Simulation summary

| Compound | Symmetry | Case | measured | Theory | Remark | Result |
|---|---|---|---|---|---|---|
| KRhTe2 | P-3m1 | - | - | r2SCAN meta-GGA | - | conduction-band effective mass 0.28 m0 |
| MgAuSb | F-43m | - | - | HSE06 hybrid DFT | doubtful | average DOS within approximately ±0.4 eV of the Fermi level 0.119 states/eV per atom |
| Ga5P3As2 | Imm2 | - | - | PET-MAD-S 1.6+D3(BJ) (machine-learned potential) | - | incompressibility 74 GPa |
| VTe2 (vanadium(IV) telluride) | #164 | - | VTe2 (C2/m): volume 24.47 Å³/atom (diffraction) | rVV10 | - | mean atomic volume 26.6 Å³ per atom |
| Sm6ZnCu2Al3 | #65 | - | - | DFT (PBEsol) | - | mass density 6.925 g cm⁻³; average nearest-neighbour interatomic distance 3.074 Å; lattice parameter a 5.026 Å; lattice parameter b 15.09 Å; cell parameter along the c axis 7.434 Å; mean interatomic distance between zinc and its 8 nearest neighbouring atoms 3.090 Å |
| K2NaSb | F-43m | - | - | DFT-LDA | - | E_f -0.46 eV atom⁻¹ |
| BaPdGe3 | I4mm | at 0.5 GPa | - | r2SCAN meta-GGA | without LO-TO splitting | highest optical phonon frequency at Γ 204 cm-1 |
| SiWO5 | #15 | - | - | B1WC | - | calculated band gap 3.85 eV |
| RuGe | #166 | on the lattice of PtGe | unstrained RuGe (B20 cubic, P213): band gap 0.15 eV (ceramic, electrical resistivity) | DFT (PBEsol) | - | calculated band gap 0.00 eV |
| InScAl6N8 | P3m1 | - | - | r2SCAN meta-GGA | - | lowest Γ-point phonon frequency excluding acoustic modes (imaginary reported as negative) 57.07 cm-1; lattice thermal conductivity (κ_xx + κ_yy + κ_zz)/3 at 300 K 69.25 W/m·K; lattice thermal conductivity perpendicular to the c axis at 300 K 96.07 W/m·K; average lattice thermal conductivity of the isotopically pure crystal at 300 K 69.39 W/m·K |
| CuScTe2 | #122 | - | - | HSE06 hybrid DFT | - | E_f -0.83 eV atom⁻¹ |
| VFe4AlSi2 | #166 | -2.25% biaxial strain in the (10-10) plane, other dimensions held | - | DFT (PBEsol) | without LO-TO splitting | highest optical phonon frequency at Γ 428 cm-1 |
| wurtzite cadmium monosulfide | #186 | - | thermal conductivity 20 W/(m K) (300 K, approximate), thermal conductivity 14 W/(m K) (greenockite, in the basal plane), thermal conductivity 20 W/(m K) (along c, 300 K) | r2SCAN meta-GGA | - | lowest Γ-point phonon frequency excluding acoustic modes (imaginary reported as negative) 42.00 cm-1; lattice thermal conductivity (κ_xx + κ_yy + κ_zz)/3 at 300 K 14.78 W/m·K; lattice thermal conductivity perpendicular to the c axis at 300 K 14.53 W/m·K; lattice thermal conductivity in the c direction at 300 K 15.29 W/m·K; average lattice thermal conductivity of the isotopically pure crystal at 300 K 15.57 W/m·K |
| TiIrRhCu | #216 | - | - | PET-OMAD-S (machine-learned potential) | - | mean atomic volume 13.4 Å³ per atom |
| MnPt5 | #65 | - | - | r2SCAN+rVV10 | - | average DOS within approximately ±0.2 eV of the Fermi level 0.775 states/eV per atom; spin polarization near E_F 21.45 %; largest local magnetic moment (spin contribution) 4.161 μ_B |
| CdAu2F8 | #12 | - | - | DFT-LDA | doubtful | conduction-band effective mass 1.45 m0 |